Calculated properties

compound, symmetry, system, measured, functional, remark, result
CdEuGeS4, Ama2, -, -, PBE0, -, formation enthalpy -1.11 eV atom⁻¹
hexagonal perovskite Ba5Nb4O15, -, on the r2SCAN structure, "band gap = 3.59 eV (powder, UV-vis diffuse reflectance)", QSGW with the vertex, -, computed energy band gap 5.21 eV
orthorhombic strontium bismuth niobium oxide, -, -, volume = 13.53 Å³/atom (diffraction), rVV10, -, mean atomic volume 14.2 Å3/atom
cristobalite-type BPO4, I-4, -, -, BLYP, -, total (electronic + ionic) dielectric constant 5.0
hexagonal dipraseodymium trioxide, -, on the r2SCAN structure, band gap = 3.8 eV (hexagonal), HSE06, 4f levels left out, computed energy band gap 5.09 eV
SbSeI, Pnma, on the r2SCAN+rVV10 structure, "band gap = 1.7 eV (single crystal, indirect)", HSE06 with spin-orbit coupling, -, computed energy band gap 1.81 eV
defect chalcopyrite zinc selenogallate, I-4, -, "a = 5.496, c = 10.99 Å (defect chalcopyrite, 298 K, structure assignment uncertain)", PBE+D3, -, a 5.519 Å; lattice parameter c 10.897 Å
Nb5Ge3, I4/mcm, -, -, rVV10, -, net spin moment 0.00 μ_B/atom
rock-salt calcium monosulfide, -, -, formation enthalpy = -482 kJ/mol (cubic), HSE06, -, formation enthalpy -2.32 eV atom⁻¹
β-Ga2O3, C2/m, -, electronic permittivity = 3.7 (square of refractive index), BLYP, -, high-frequency dielectric constant 4.23
Ge3V5, I4/mcm, -, "formation enthalpy = -331.8 kJ/mol (tetragonal, 298 K)", AM05, -, formation enthalpy -0.45 eV atom⁻¹
orthorhombic bixbyite manganic oxide, -, -, "Mn2O3 (ζ, perovskite, P-1): band gap = 0.45 eV (direct)", HSEsol, -, computed minimum direct energy gap 2.23 eV
monoclinic potassium chlorate(V), P21/m, -, "formation enthalpy = -93.5 kcal/mol (monoclinic, 298 K)", "BEEF-vdW, with its ensemble's spread", -, formation enthalpy -0.75 eV atom⁻¹
tetragonal strontium molybdate(VI), -, -, "static permittivity = 9.49 (ceramic, microwave frequency)", HSEsol, -, total (electronic + ionic) dielectric constant 9.3
γ-trisilicon tetranitride, -, on the r2SCAN structure, "band gap = 4.8 eV (cubic spinel, powder, soft X-ray absorption and emission spectroscopy)", HISS, -, computed energy band gap 5.54 eV
orthoferrite TbFeO3, -, -, "ordered moment = 4.8 μB (orthorhombic perovskite, for Fe, neutron diffraction)", RPBE, 4f moments left out, m_spin(Fe) 3.61 Bohr magnetons